Li3V2O5 (space group P-1) was studied in r2SCAN+U, where its computed energy band gap equals 0.78 eV.

triclinic S2F9As (space group #1) was studied in r2SCAN+D4, where its magnetic moment equals 0.00 μB/atom.

Ti2B2C (space group P63/mmc) was studied in r2SCAN, where its computed energy band gap equals 0.00 eV.

Within r2SCAN, scheelite-type ReRbO4 is found to have a volume of 18.8 Å³/atom.

Within r2SCAN, rhombohedral BiAgP2Se6 (space group #148) is found to have a magnetic moment of 0.00 μB/atom.

wurtzite BeO was studied in PBEsol, quasi-harmonic to first order, where its direction-averaged linear CTE at 300 K from PBEsol equals 4.9 10⁻⁶/K, its mean linear CTE (300–1000 K, PBEsol) equals 8.2 10⁻⁶/K and its average Grüneisen parameter at 300 K (PBEsol) equals 0.97. Experiment gives BeO (P63mc) a linear thermal expansion coefficient of 9 10⁻⁶/K (average value) and a Grüneisen parameter of 1.27.

Within r2SCAN+U, monoclinic FeCuF6 (space group #14) is found to have a magnetic moment of 0.00 μB/atom.

Within r2SCAN, tetragonal Al11Mn10Si9 (space group #75) is found to have a magnetic moment of 0.03 μB/atom.

trigonal Th2AsN2 (space group #164) was studied in HSE06, where its computed energy band gap equals 0.00 eV.

LuMnRhPd (space group F-43m) was studied in r2SCAN, where its magnetic moment equals 1.15 μB/atom.

Rb2Li2SiS4 (space group C222) was studied in PBE, where its D_calc equals 2.44 g/cm³, its energy above the convex hull of competing phases equals -17 meV atom⁻¹ and its cohesive energy (E_coh) equals 3.62 eV/atom.

Within r2SCAN, monoclinic BaTlO2Br (space group #12) is found to have a D_calc of 6.20 g/cm³, an energy above the convex hull of competing phases of -14 meV atom⁻¹ and a cohesive energy (E_coh) of 4.02 eV/atom.

rhombohedral PdFe2MgO6 (space group #146) was studied in r2SCAN, where its r²SCAN-calculated μ_0M_s equals 0.00 T.

Within HSE06, vacancy-ordered double perovskite Cs2SnCl6 (space group Fm-3m) is found to have a computed E_g (direct) of 3.78 eV. As measured, it has an optical gap of 4.66 eV (diffuse reflectance).

Within HSE06, orthorhombic NbCuI6 (space group #38) is found to have a computed E_g (direct) of 0.56 eV.

cubic PaTh3O8 (space group #221) was studied in r2SCAN (remark: the magnetic order is undecided), where its magnetic moment equals 0.08 μB/atom.

orthorhombic RuPdF7 (space group #74) was studied in r2SCAN+rVV10, where its magnetic moment equals 0.11 μB/atom.

rhombohedral AsCl5 (space group #160) was studied in HSE06, on the structure from r2SCAN+D4, where its optical dielectric constant ε_∞ calculated with HSE06 equals 4.48.

Within HSE06, monoclinic Be4ZnO5 (space group #4) is found to have a formation enthalpy of -2.56 eV/atom.

tetragonal I (space group #92) was studied in PBE, where its formation enthalpy equals -0.01 eV/atom.

trigonal BiAu2Cs2 (space group #164) (start: r²SCAN) was studied in G₀W₀@r2SCAN, where its smallest direct energy gap from single-shot GW with r²SCAN orbitals and eigenvalues equals 2.14 eV and its lowest direct bandgap relative to the fundamental bandgap (one-shot GW from r2SCAN) equals 0.08 eV.

Within r2SCAN+U+rVV10, tetragonal W2CsCl7 (space group #131) is found to have a computed E_g (direct) of 2.00 eV.

Within the RPA on the volume (on PBEsol's orbitals), monoclinic Sr2SiS4 (space group #11) is found to have a RPA equilibrium volume of 24.14 Å³/atom.

orthorhombic ScB2O4F (space group #38) was studied in r2SCAN, where its D_calc equals 2.79 g/cm³, its energy above the convex hull of competing phases equals 71 meV atom⁻¹ and its cohesive energy (E_coh) equals 6.65 eV/atom.

Within r2SCAN, tetragonal BeCN2 (space group #122) is found to have a formation enthalpy of -0.53 eV/atom.

Within BEEF-vdW, hexagonal PtUAs (space group #194) is found to have a D_calc of 13.29 g/cm³ and a DOS at E_F of 1.66 per eV per atom.

orthorhombic KAsO2 (space group #57) was studied in r2SCAN, where its magnetic moment equals 0.00 μB/atom.

Within r2SCAN+rVV10, trigonal ScAgTe2 (space group #156) is found to have a volume of 28.8 Å³/atom.

monoclinic NiSbP (space group #9) was studied in r2SCAN, where its formation enthalpy equals -0.16 eV/atom.

Within r2SCAN+rVV10, Na2ZnPo2 (space group Ibam) is found to have a volume of 30.2 Å³/atom.

Within r2SCAN, hexagonal Ru3LuSi2 (space group #191) is found to have a D_calc of 9.43 g/cm³, an energy above the convex hull of competing phases of 116 meV atom⁻¹, a cohesive energy (E_coh) of 6.08 eV/atom and a DOS at E_F of 0.59 per eV per atom.

Within HSE06, orthorhombic PdCl2 (space group #74) is found to have a computed energy band gap of 2.28 eV.